DFT results

DFT-LDA run on orthorhombic Ga3N2As(1 0 0) in No. 44, 6.9 Å thick film finished: valence band maximum below the vacuum level = 5.43 eV
PBE+D3 run on trigonal Si3GeSn2(11-20) in No. 156, 4.1 Å thick hydrogen-passivated film finished: valence band maximum below the vacuum level = 5.03 eV
PBE+rVV10L+U run on chromium(III) chloride, nanosheet finished: valence band maximum below the vacuum level = 7.42 eV
LAK run on 1T-HfSe2 in P-3m1, sheet, 4 layers finished: valence band maximum below the vacuum level = 5.84 eV
DFT (PBE) run on Al2Cl5F, nanosheet (remark: doubtful) finished: valence band maximum below the vacuum level = 7.76 eV
PBEsol+D3 run on wurtzite AlP in P63mc, (10-10) surface, 16.7 Å film finished: valence band maximum below the vacuum level = 5.74 eV
DFT (PBEsol) run on beta-tin nitride(0001) in No. 176, 3.4 Å thick film finished: valence band maximum below the vacuum level = 6.13 eV [experimental value: Sn3N4 (Fd-3m): ionisation energy 5.9 eV (film)]
PW91 run on K2S in Fm-3m, (111) surface, 8.6 Å film finished: valence band maximum below the vacuum level = 3.26 eV
PBE+D3(BJ) run on cubic rubidium bromide(1 1 0) in No. 221, 11.2 Å thick film finished: valence band maximum below the vacuum level = 5.24 eV
HSE06@PBE run on tetragonal zirconium germanate(0 0 1) in No. 88, 13.2 Å thick film finished: valence band maximum below the vacuum level = 8.84 eV
PBEsol+D3 run on tetragonal Hg5Se4Te(1 0 0) in No. 119, 4.4 Å thick film finished: valence band maximum below the vacuum level = 5.29 eV
vdW-DF-C09 run on zinc blende indium antimonide(1 1 0) in No. 216, 9.2 Å thick film finished: valence band maximum below the vacuum level = 4.50 eV [experimental value: ionisation energy 4.77 eV (single crystal, (110) face, 300 K, p-type, 5e14 cm-3, photoelectric emission)]
vdW-DF run on α-quartz silica(0001) in No. 154, 7.3 Å thick film finished: valence band maximum below the vacuum level = 8.65 eV [experimental value: SiO2 (amorphous): ionisation energy 9.4 eV]
DFT (PBE) run on orthorhombic InGaN2 (indium gallium nitride) in No. 26, (0 1 0)-oriented surface, 17.5 Å thick film finished: valence band maximum below the vacuum level = 5.13 eV
optB88-vdW run on rhombohedral GeBiSbTe4 in No. 160, nanosheet, 1L (remark: doubtful) finished: valence band maximum below the vacuum level = 4.90 eV
DFT-LDA run on In2SeS in R3m, sheet, 1 layer (remark: doubtful) finished: valence band maximum below the vacuum level = 6.30 eV